Calculated properties

Formula; Symmetry; System; Method; Remark; Result; experiment
SrGeN2; P21/c; -; r2SCAN meta-GGA; -; "shear modulus 33 GPa; Young's modulus 88 GPa"; -
PtO2; Pa-3; (210) surface; r2SCAN meta-GGA; -; work function 6.5 eV; -
rhombohedral LuIn₃O₆ (lutetium indium oxide); R32; -; HSE06 hybrid DFT; -; "computed least direct gap 3.04 eV; computed band gap with spin-orbit coupling 3.01 eV"; -
Si2TeO7; P-31c; -; r2SCAN+U; -; bulk modulus 75 GPa; -
monoclinic TiCd₂GeO₆; P2₁/c; -; r2SCAN meta-GGA; -; formation energy -2.0 eV/atom; -
ScTi5N4; Fddd; -; DFT (PBEsol); -; "density 4.88 g/cm³; energy above competing phases 11 meV/atom; states at Fermi level 0.42 per eV per atom"; -
orthorhombic intermetallic Ba₃SrAl₈; Pmm2; -; r2SCAN meta-GGA; -; magnetic moment 0.0 μB/atom; -
monoclinic W₅Re₂C₇ (tungsten rhenium carbide); C2; -; r2SCAN meta-GGA; -; volume 10 Å³/atom; -
orthorhombic Ca₅Mn₂O₈ (calcium manganese oxide); Immm; (110) surface plane; r2SCAN+U; -; surface energy 0.7 J/m2; -
tetragonal Zn₈Mg₃₁GeO₄₀; P4/m; -; r2SCAN, of the electrons alone, at long wavelengths; -; "refractive index 1.896; birefringence 0.028"; -
cubic Sn₂K₂O₃; -; -; HSE06 with spin-orbit coupling; -; "excess of the least direct gap over the band gap by HSE06 with spin-orbit coupling 0.02 eV; narrowing of HSE06's band gap by spin-orbit coupling 0.11 eV"; -
AuInS2; R-3m; -; r2SCAN meta-GGA; -; formation energy -0.5 eV/atom; -
orthorhombic CaY₂O₄ (calcium yttrium oxide); Pnma; (001) surface plane; r2SCAN meta-GGA; -; surface energy 0.9 J/m2; -
orthorhombic Mg₃ZnSe₄ (magnesium zinc selenide); Pmn2₁; -; r2SCAN+rVV10; -; bulk modulus 54 GPa; -
Ru5OsAl7; I4mm; -; r2SCAN meta-GGA; -; "spin polarisation of the current, negative for the minority spin 0.00 %; lowest plasma frequency of any direction 2.81 eV; highest plasma frequency of any direction 6.57 eV; resistivity times mean free path 9.5 10⁻¹⁶ Ω m²; resistivity times mean free path, along the best axis 6.9 10⁻¹⁶ Ω m²; resistivity times mean free path, along the worst axis 37.5 10⁻¹⁶ Ω m²"; -
triclinic In₁₇GdAs₆Se₃₆; P1; -; r2SCAN+rVV10; the magnetic order is undecided; "largest atomic moment 6.97 μB; magnetisation 0.05 T; lead of parallel spins over the best other order 0.0 meV per magnetic atom"; -
tetragonal intermetallic OsIr₂; I4/mmm; -; r2SCAN+rVV10; -; magnetic moment 0.0 μB/atom; -
orthorhombic Ca₃CO; Pnma; -; r2SCAN+rVV10; -; "density 2.82 g/cm³; cohesive energy 4.60 eV/atom"; -
tetragonal intermetallic NbMnCo₂; P4/mmm; -; r2SCAN meta-GGA; -; magnetic moment 1.5 μB/atom; -
orthorhombic PbO₂ (lead oxide); Pbca; -; r2SCAN meta-GGA; -; volume 13 Å³/atom; PbO2 (P42/mnm): volume 13.87 Å³/atom (diffraction)
hexagonal AlIrO₃ (aluminum iridium oxide); P6₃/mmc; -; r2SCAN meta-GGA; -; formation energy -2.0 eV/atom; -
orthorhombic RaLaY₄O₈ (radium lanthanum yttrium oxide); Pmn2₁; -; r2SCAN meta-GGA; -; magnetic moment 0.0 μB/atom; -
orthorhombic CsGdZnSe₃ (cesium gadolinium zinc selenide); Cmcm; (010) surface plane; r2SCAN+rVV10; -; ionization potential 3.2 eV; -
ScNi4Si; Cccm; -; r2SCAN meta-GGA; -; formation energy -0.5 eV/atom; -
rhombohedral Bi₄FeGa₃O₁₂ (bismuth iron gallium oxide); R3c; -; r2SCAN+U; -; bulk modulus 115 GPa; -
tetragonal YTcSi₃ (yttrium technetium silicide); I4mm; -; r2SCAN meta-GGA; -; "density 5.16 g/cm³; energy above competing phases 163 meV/atom; cohesive energy 5.40 eV/atom; states at Fermi level 0.35 per eV per atom"; -
Rb3Li2CuMg2ZnTeS5; Imm2; P on S's site; the study of a defect (r2SCAN+rVV10, against HSE06's band edges, with one trapped carrier's self-interaction removed); -; defect's formation energy in mid-gap, under the growth that favours it 1.27 eV; -
trigonal CaZn₂Sb₂ (calcium zinc antimonide); P3̄m1; start: HSE06; GW (G0W0 from HSE06); -; computed band gap 0.7 eV; band gap 0.26 eV (polycrystal, thermal gap from the Seebeck maximum)
orthorhombic intermetallic Y₃Ni₄; Cmcm; -; r2SCAN meta-GGA; -; "shear modulus 25 GPa; Young's modulus 70 GPa"; -
Bi2O2S; Pnnm; -; HSE06 hybrid DFT; -; computed band gap 1.5 eV; -
tetragonal LiAl₅Te₄ (lithium aluminum telluride); I4̄; -; G0W0 from r2SCAN (with r2SCAN's spin-orbit coupling added); -; "computed least direct gap by G0W0 with spin-orbit coupling 2.24 eV; computed excess of the least direct gap over the band gap by G0W0 with spin-orbit coupling 0.12 eV"; -
tetragonal CaRh₂ZnP (calcium rhodium zinc phosphide); P4/nmm; -; r2SCAN meta-GGA; -; volume 16 Å³/atom; -